Simulation summary

GeBi2Sb2Te7 (space group P-3m1), -4.5% uniaxial strain along [11-20]
functional: rev-vdW-DF2
volume: 31.9 Å³ per atom

Ni3Bi2S2 (space group C2/m)
functional: SevenNet-0 (machine-learned potential)
volume: 18.5 Å³ per atom
observed: volume = 18.28 Å³/atom (diffraction)

C1 Hf1 N2 W2 (space group P-3m1, no. 164)
functional: MACE-MPA-0 (machine-learned potential)
volume: 10.9 Å³ per atom

beryllium bromide (space group Ibam, no. 72)
functional: PBE+D3(BJ)
volume: 26.3 Å³ per atom
observed: volume = 26.77 Å³/atom (diffraction)

hexagonal BaVS3 (space group P63/mmc)
functional: r²SCAN
volume: 22.4 Å³ per atom
observed: volume = 22.06 Å³/atom (diffraction)

hcp metallic rhodium, -1% uniaxial strain along [0001]
functional: GFN1-xTB (tight binding)
volume: 14.4 Å³ per atom
observed: unstrained Rh (Fm-3m): volume = 13.75 Å³/atom (diffraction)

AlB2-type HfB2 (space group P6/mmm), -0.8% uniaxial strain along [0001]
functional: r²SCAN
volume: 9.8 Å³ per atom
observed: unstrained HfB2 (P6/mmm): volume = 9.90 Å³/atom (diffraction)

arsenic(III) selenide (space group C2/m, no. 12)
functional: PBE+D3(BJ)
volume: 22.9 Å³ per atom
observed: volume = 23.13 Å³/atom (diffraction)

romarchite (stannous oxide)
functional: LDA
volume: 16.7 Å³ per atom
observed: volume = 18.13 Å³/atom (296 K, diffraction)

Ta3Mo2CrN6 (space group P3m1), +0.5% biaxial strain in the (0001) plane
functional: MACE-MPA-0 (machine-learned potential)
volume: 10.3 Å³ per atom

orthorhombic tridymite (silicon dioxide) (space group C2221, no. 20)
functional: rigid-ion Morse (force field)
volume: 15.2 Å³ per atom
observed: volume = 15.08 Å³/atom (diffraction)

RhRuAl2 (space group P4/mmm)
functional: GGA-PBE
volume: 13.5 Å³ per atom

face-centered cubic palladium, at 10 GPa
functional: PET-OMat-S (machine-learned potential)
volume: 14.5 Å³ per atom
observed: Pd (Fm-3m) at ambient pressure: volume = 14.71 Å³/atom (diffraction)

ordered PbS0.5Se0.25Te0.25 (space group Pmmm, no. 47)
functional: GGA-PBEsol
volume: 28.4 Å³ per atom

ZnAuAg2 (space group Pmm2)
functional: GGA-PBE
volume: 17.1 Å³ per atom

O5 Ti1 W1 (space group Amm2, no. 38), +0.8% uniaxial strain along [010]
functional: LDA
volume: 12.7 Å³ per atom

Co1 Ir1 Ni1 Si6 (space group Imm2, no. 44)
functional: MACE-MPA-0 (machine-learned potential)
volume: 14.0 Å³ per atom

Co3 Ge1 Mo1 Si3 (space group R3, no. 146)
functional: GGA-PBE
volume: 12.5 Å³ per atom

ordered PbHf0.5Ti0.5O3 (space group Imm2, no. 44)
functional: SevenNet-0 (machine-learned potential)
volume: 13.7 Å³ per atom

ordered Ge0.4Si0.6O2 (space group C2, no. 5), -0.5% biaxial strain in the (001) plane
functional: MACE-MPA-0 (machine-learned potential)
volume: 21.8 Å³ per atom

TiMo (space group Cmmm)
functional: GGA-PBE
volume: 16.0 Å³ per atom

Ca1 N2 Sc1 Tl1 (space group R3m, no. 160)
functional: GGA-PBEsol
volume: 15.6 Å³ per atom

lithium indium sulfide (space group P3m1, no. 156)
functional: GGA-PBE
volume: 23.5 Å³ per atom
observed: LiInS2 (Pna21): volume = 22.43 Å³/atom (diffraction)

ScBi2AlO6 (space group R3), +2% biaxial strain in the (0001) plane
functional: SCAN
volume: 12.7 Å³ per atom